Compound & Symmetry & System & Theory & Remark & Result & observed \\
\hline
GeS (germanium monosulfide) & No. 160 & Bi$_{Ge}$, under -3% of biaxial strain in the (0001) plane, 1 in 16 & PET-OMat-S (machine-learned potential) & - & substitution energy E$_{sub}$ 0.50 eV & - \\
Hf$_{2}$ZrMoPb$_{2}$ & No. 71 & (0 0 1) face, 15.1 Å film & DFT (PBEsol) & - & density of states within about 0.2 eV of the Fermi energy 0.553 states/eV per atom & - \\
3R-molybdenum diselenide & - & freestanding sheet, 3 layers & SevenNet-l3i5+D3(BJ) (machine-learned potential) & - & energy of cleavage 0.56 J/m2 & - \\
TaNb & Cmme & (010) surface, 7.0 Å film & DFT (PBE) & - & electron work function 4.67 eV & - \\
Ni$_{2}$As & No. 189 & - & DFT (PBE) & - & density of states within about 0.4 eV of the Fermi energy 0.580 states/eV per atom & - \\
Ta$_{2}$NbC$_{3}$ & No. 164 & (10$\bar{1}$0) face, 10.9 Å film & DFT (PBEsol) & - & surface energy σ 3.67 J/m2 & - \\
ordered Mg$_{0.5}$Hg$_{0.5}$Se & No. 156 & (11$\bar{2}$0) face, 8.5 Å film & MACE-MPA-0 (machine-learned potential) & - & surface energy σ 0.25 J/m2 & - \\
K4ZnP2 & R-3m & (11-20) surface, 11.3 Å film & PBE+D3 & doubtful: it includes the strain energy of another functional's geometry & surface energy σ 0.40 J/m2 & - \\
HfSnS$_{4}$ & No. 74 & (1 1 0) face, 10.3 Å film & LAK & - & calculated band gap E$_{g}$ 1.61 eV & - \\
LiTi$_{2}$O$_{4}$ & No. 44 & H$_{O}$ (site 3 of 4), 1 in 20 & DFT (PBEsol) & - & substitution energy E$_{sub}$ 5.01 eV & - \\
In$_{6}$As$_{2}$PSb$_{3}$ & No. 157 & - & PET-OMAD-S (machine-learned potential) & - & polycrystalline longitudinal sound velocity 3.650 km s⁻¹; S-wave velocity of the polycrystalline material 1.911 km s⁻¹; Debye temperature from elastic wave velocities 203.0 K & - \\
ordered Hf$_{0.2}$Ti$_{0.8}$N & No. 71 & (0 0 1) face, 22.7 Å film & PET-MAD-S 1.6 (machine-learned potential) & - & surface energy σ 3.03 J/m2 & - \\
MgGaAl$_{14}$ & No. 166 & - & DFT-LDA & - & mass density 2.991 g/cc; mean NN distance 2.762 Å; cell parameter a 2.762 Å; length of lattice vector c 118.9 Å; average distance d$_{avg}$ from Mg to the 12 nearest atoms 2.869 Å; average distance d$_{avg}$ from Ga to the 12 nearest atoms 2.876 Å & - \\
CaTe (calcium telluride) & - & (110) thin film, about 9 Å thick & DFT (PBE) & - & calculated band gap E$_{g}$ 1.58 eV & - \\
CaPbGe & F-43m & - & DFT (PBE) & - & volume per atom 31.0 Å³ per atom & - \\
SnGeSeTe & R3m & (11-20) surface, 6.3 Å film & DFT (PBEsol) & - & mean NN distance 2.637 Å; slab thickness between the outermost nuclei 4.194 Å; minimum distance between any two atoms 2.556 Å & - \\
HfNbCN & No. 160 & neutral C$_{N}$, 28-atom cell, from the pure elements & DFT (PBEsol) & - & defect formation energy 1.55 eV & - \\
TiIrO$_{4}$ & No. 65 & - & DFT (PBEsol) & - & minimum optical phonon frequency ω$_{min}$ at the Γ point (imaginary modes negative) -79.54 cm^-1 & - \\
NiPdGe$_{2}$ & No. 31 & (1 0 0) face, 3.5 Å film & optB86b-vdW & doubtful: it includes the strain energy of another functional's geometry & surface energy σ 1.27 J/m2 & - \\
In$_{5}$AlAs$_{6}$ & No. 25 & - & DFT (PBEsol) & - & formation energy -0.23 eV per atom & - \\
PbSnO$_{2}$Cl$_{2}$ & No. 7 & freestanding sheet, 1 layer & optB88-vdW & - & calculated smallest valence-to-conduction band gap at the same k-point 2.535 eV & - \\
LaTaO$_{4}$ (lanthanum tantalate) & No. 119 & (1 0 0) face, 4.0 Å film & HSE06@PBE & - & calculated smallest valence-to-conduction band gap at the same k-point 6.112 eV & - \\
Sr$_{2}$N (strontium subnitride) & No. 166 & (11$\bar{2}$0) face, 7.6 Å film & PET-OMat-S (machine-learned potential) & - & surface energy σ 0.39 J/m2 & - \\
YScSi$_{2}$O$_{7}$ & No. 5 & Sb$_{Si}$, 1 in 6 & r2SCAN meta-GGA & - & total magnetic moment per cell 1 μ_B; maximum site-projected spin moment 0.223 μ_B & - \\
ReSTe & No. 216 & - & DFT (PBEsol) & - & volume per atom 21.0 Å³ per atom & volume 21.19 Å³/atom (diffraction) \\
Na$_{5}$Li$_{3}$HfO$_{6}$ & No. 146 & - & DFT (PBEsol) & - & CBM effective mass 0.46 m0 & - \\
ordered Ba$_{0.25}$Sr$_{0.75}$Cl$_{2}$ & No. 221 & - & DFT (PBEsol) & - & hole eff. mass (directional harmonic avg.) 1.041 m0; Voigt–Reuss–Hill shear modulus 14.10 GPa; E$_{VRH}$ 37.53 GPa; frequency of the highest optical mode at Γ in the computed cell 207.7 cm^-1; mixing energy relative to SrCl$_{2}$ and BaCl$_{2}$ in the Fm$\bar{3}$m structure 5.461 meV atom⁻¹; VRH Poisson's ratio 0.331 & - \\
K$_{3}$TaNbSbO$_{9}$ & No. 38 & - & MACE-MPA-0 (machine-learned potential) & doubtful: the cell and its end members may not have kept one structure & mixing energy relative to K$_{3}$TaNb$_{2}$O$_{9}$ and K$_{3}$TaSb$_{2}$O$_{9}$ in the Cmmm structure -7.306 meV atom⁻¹ & - \\
NaMoSO & No. 160 & (11$\bar{2}$0) face, 4.6 Å film & DFT (PBEsol) & - & mean NN distance 2.147 Å; slab thickness between the outermost nuclei 4.354 Å; minimum distance between any two atoms 1.912 Å & - \\
BiSbSeTe2 & C2/m & sheet, 2 layers & HSE06@PBE & - & calculated smallest valence-to-conduction band gap at the same k-point 0.719 eV & - \\
MgZn$_{2}$O$_{3}$ & No. 8 & neutral Zn$_{Mg}$ (site 2 of 2), 36-atom cell, from the pure elements & DFT (PBE) & - & defect formation energy 2.41 eV & - \\
Sb8SeS11 & Pm & - & PBE+D3(BJ) & - & average distance between each Se atom and its closest neighbour 2.714 Å; average distance between each S atom and its closest neighbour 2.547 Å & - \\